Computed values

Formula & Space group & Theory & Result & measured \\
\hline
chalcopyrite AgTlS₂ & - & HSE06 & calculated band gap 0.39 eV & AgTlS2 (phase not stated): band gap 1.1 eV \\
SnAs₂O₇ & P2₁/c, No. 14 & r2SCANh & calculated minimum direct band gap 4.42 eV; ρ 3.72 g/cm³; E_hull (compound itself excluded from the hull) 36 meV/atom & - \\
Tl5Cu3Br9 & Cm & r2SCAN+rVV10 & ρ 6.45 g/cm³; E_hull (compound itself excluded from the hull) 37 meV/atom; E_coh 2.90 eV per atom & - \\
AlNiNaO₄ & P2/m, No. 10 & r2SCAN+rVV10 & E_f -1.95 eV per atom & - \\
ordered Sn₀.₁Ge₀.₉ & I4̄, No. 82 & r2SCAN & calculated band gap 0.14 eV & Sn0.1Ge0.9 (alloy, Fd-3m): smallest direct gap 0.53 eV (film, 59 nm, 82 K, photovoltage spectroscopy) \\
Hg₃Tl₄O₄ & P2/m, No. 10 & r2SCAN+rVV10 & E_f -0.56 eV per atom & - \\
wolframite-type iron(II) tungstate & - & r2SCAN+U & largest atom-resolved magnetic moment 3.45 μ_B; net magnetization 0.00 T; E(lowest non-FM order) − E(FM) -2.7 meV per magnetic atom & ordered moment 4.75 μB (for Fe, 30 K, neutron powder diffraction) \\
AlCuLi₄Se₄ & P4̄2m, No. 111 & r2SCANh & volume per atom 19.5 Å³/atom & - \\